- Sr₂PtZn [R3m]: hybrid DFT (HSE06) density of states within about 0.2 eV of the Fermi energy 0.539 states/eV per atom, mean magnitude of the group velocity on the Fermi surface 4.879 10⁵ m/s
- Pt2Mo-type MoNi₂, (001)-plane biaxial strain: -4.5%: DFT (r2SCAN) density of states within about 0.2 eV of the Fermi energy 0.609 states/eV per atom, mean magnitude of the group velocity on the Fermi surface 4.268 10⁵ m/s, strain energy per atom 71.79 meV per atom, average in-plane stress (σ_xx + σ_yy)/2 (tensile > 0) -21.16 GPa
- Ba₂In₃Ge [R-3m]: DFT (LDA) density of states within about 0.2 eV of the Fermi energy 0.418 states/eV per atom, Voigt–Reuss–Hill shear modulus 29.17 GPa, modulus of elasticity (Hill average) 71.82 GPa, C11 88.53 GPa, C12 27.08 GPa, C13 24.78 GPa
- 1T-vanadium(IV) telluride [P-3m1], +6.75% shear, axes [1-100] and [11-20]: rVV10 density of states within about 0.2 eV of the Fermi energy 0.685 states/eV per atom, mean magnitude of the group velocity on the Fermi surface 2.398 10⁵ m/s, spin polarisation in the vicinity of the Fermi level 63.84 %, maximum local spin moment 1.373 μ_B, strain energy per atom 3.902 meV per atom, shear stress τ 0.972 GPa
- TiPd₂Zn [P4/mmm]: DFT (PBEsol) density of states within about 0.2 eV of the Fermi energy 0.933 states/eV per atom, mean magnitude of the group velocity on the Fermi surface 2.670 10⁵ m/s, direction-averaged ω_p 3.853 eV, ħω_p,ab 4.292 eV, Drude plasma frequency for light polarized along c 2.773 eV, orientationally averaged ρλ figure of merit 10.54 10⁻¹⁶ Ω m²
- ordered W₀.₅Mo₀.₅Rh [Pmm2]: DFT (LDA) density of states within about 0.2 eV of the Fermi energy 0.760 states/eV per atom
- PdGaIn4 [P4/mmm]: hybrid DFT (HSE06) (remark: doubtful) density of states within about 0.2 eV of the Fermi energy 0.312 states/eV per atom
- SrCaAu₂Zn₂ [P-3m1]: BEEF-vdW density of states within about 0.2 eV of the Fermi energy 0.583 states/eV per atom
- LaCuIn₂Si [Imm2]: HISS density of states within about 0.2 eV of the Fermi energy 0.345 states/eV per atom
- LaPt₂Al₂B [P4/mmm]: HISS density of states within about 0.2 eV of the Fermi energy 0.410 states/eV per atom
- AuB3 [P-6m2], on the lattice of IrB3: r2SCAN+SOC density of states within about 0.2 eV of the Fermi energy 0.054 states/eV per atom
- Sr2Cr3As2O2 [I-4m2], -3% biaxial strain in the (001) plane: hybrid DFT (HSE06) density of states within about 0.2 eV of the Fermi energy 0.232 states/eV per atom, spin polarisation in the vicinity of the Fermi level 30.66 %, maximum local spin moment 3.553 μ_B, strain energy per atom 17.86 meV per atom, average in-plane stress (σ_xx + σ_yy)/2 (tensile > 0) -5.460 GPa [measured: unstrained Sr2Cr3As2O2 (I4/mmm): ordered moment 2.19 μB (for Cr, 4 K, neutron powder diffraction)]
- ZrZn₂Ge [I4/mmm]: HSEsol density of states within about 0.2 eV of the Fermi energy 0.349 states/eV per atom, mean magnitude of the group velocity on the Fermi surface 6.581 10⁵ m/s
- Ti₂WIn [P4/mmm], uniaxial strain ∥ [110]: +3%, transverse dimensions constant: DFT (PBEsol) density of states within about 0.2 eV of the Fermi energy 0.667 states/eV per atom, mean magnitude of the group velocity on the Fermi surface 3.260 10⁵ m/s, strain energy per atom 12.16 meV per atom, σ_uniaxial (tensile > 0) 7.409 GPa
- Ti₃Pd₅ [P4/mmm], (110)-plane biaxial strain: -1.6%: hybrid DFT (HSE06) (remark: doubtful: the k-mesh, or the interpolation on it, may be too coarse) density of states within about 0.2 eV of the Fermi energy 0.393 states/eV per atom
- Ru₃Zn [P-6m2]: MVS density of states within about 0.2 eV of the Fermi energy 0.624 states/eV per atom, mean magnitude of the group velocity on the Fermi surface 4.910 10⁵ m/s